DFT results

- B1 PbTe: HSE06 calculated smallest direct gap 1.084 eV; vs observed: smallest direct gap 0.32 eV (rocksalt, 300 K, direct)
- HfSiS4 (I41/amd): r2SCAN formation energy per atom -1.2 eV per atom
- CsCl-type RuSi (Pm-3m), -0.75% uniaxial strain along [110]: PBEsol (remark: doubtful) density of states within about 0.2 eV of the Fermi energy 0.123 states/eV per atom
- B2 RuAl (Pm-3m): PW91 bulk modulus B<sub>0</sub> 205 GPa; vs observed: bulk modulus 208 GPa
- hexagonal HfB<sub>2</sub>, 2.5 GPa: PBEsol ρ(300 K) 5 micro-ohm cm; vs observed: HfB2 (P6/mmm) at ambient pressure: resistivity 11 μΩ cm
- tetragonal Al<sub>2</sub>PAs (P-4m2, No. 115), biaxially strained by +1% in the (001) plane: PBE CBM effective mass 0.29 m_0
- rock-salt LiF, 10 GPa: GW (G0W0@PBE) calculated smallest direct gap 14.73 eV; vs observed: LiF (rock salt, Fm-3m) at ambient pressure: band gap 13.7 eV (mostly low-temperature values)
- L12 TiPd<sub>3</sub>, under uniaxial strain of -0.8% in the [001] direction: vdW-DF-cx atomic volume 14 Å3/atom; vs observed: unstrained TiPd3 (Pm-3m): volume 13.94 Å³/atom (diffraction)